We ran DFT-HSE06 on CdS (cadmium sulphide) (P42/mnm, no. 136) and found that its average volume per atom is 26.9 Å³ per atom. As measured, CdS (F-43m) has a volume of 24.81 Å³/atom (diffraction).
We ran EAM (force field) on Fe6PtPd (Fm-3m, no. 225) (uniaxially strained by +1% along [001]) and found that its average volume per atom is 12.3 Å³ per atom.
When Sc6BC (P2/m, no. 10) (under biaxial strain of +0.8% in the (001) plane) is calculated with PET-MAD-S 1.6 (machine-learned potential), the average volume per atom is 20.7 Å³ per atom.
When V4TiC5 (R-3m, no. 166) (under biaxial strain of -1% in the (0001) plane) is calculated with DFT-r2SCAN, the average volume per atom is 9.0 Å³ per atom.